Computed values

Crystal & Symmetry & System & Functional & Remark & Result & lab value \\
\hline
GaAl3 & - & (100)-cut slab, slab thickness ca. 13 Å, Miller indices {211} in the underlying cubic lattice, In substitution at the outermost Ga positions & PBE & - & N(E) within ~0.2 eV of E_F 0.424 states/eV per atom & - \\
Hf3TiC2N2 & P4mm & (110) surface, 4.5 Å film & PBE & - & N(E) within ~0.2 eV of E_F 0.345 states/eV per atom & - \\
Sr2AgO4 & I4/mmm & - & PBE & doubtful & N(E) within ~0.2 eV of E_F 0.167 states/eV per atom & - \\
half-Heusler LuPtBi & F-43m & (110) surface, 6.9 Å film & LDA & - & N(E) within ~0.2 eV of E_F 0.341 states/eV per atom & - \\
Mn2Fe3 & - & (100)-cut slab, slab thickness ca. 10 Å, Miller indices {211} in the underlying cubic lattice, Cr substitution at the outermost Mn positions & PBE & doubtful & N(E) within ~0.2 eV of E_F 1.545 states/eV per atom & - \\
Ti3CN2(001) surface & I4/mmm & 19.1 Å thick film & LDA & - & N(E) within ~0.2 eV of E_F 0.352 states/eV per atom & - \\
Ni2AsBi(11-20) surface & P-6m2 & 5.7 Å thick film & PBEsol & - & N(E) within ~0.2 eV of E_F 0.770 states/eV per atom & - \\
MnAs & Pnma & - & PBEsol & - & N(E) within ~0.2 eV of E_F 0.552 states/eV per atom; spin polarisation in the vicinity of the Fermi level -35.91 %; highest spin moment of any atom 1.677 Bohr magnetons & MnAs (P63/mmc): ordered moment 3.3 μB (for Mn, 4 K, neutron diffraction) \\
Mn3Al(110) surface & Fm-3m & 4.0 Å thick film & PBE & not the ground state; doubtful: the cells may be in different spin or electronic states, so their differences needn't come from the stated change & N(E) within ~0.2 eV of E_F 1.069 states/eV per atom; spin polarisation in the vicinity of the Fermi level -5.00 %; highest spin moment of any atom 2.566 Bohr magnetons & - \\
Ti4AgCu(110) surface & P4/mmm & 8.2 Å thick film & r²SCAN+rVV10 & - & N(E) within ~0.2 eV of E_F 1.341 states/eV per atom & - \\
NiCu2(010) surface & Immm & 3.6 Å thick film & PBE & doubtful & N(E) within ~0.2 eV of E_F 0.902 states/eV per atom & - \\
B2 LiAg(110) surface & - & 6.7 Å thick film & PW91 & - & N(E) within ~0.2 eV of E_F 0.287 states/eV per atom & - \\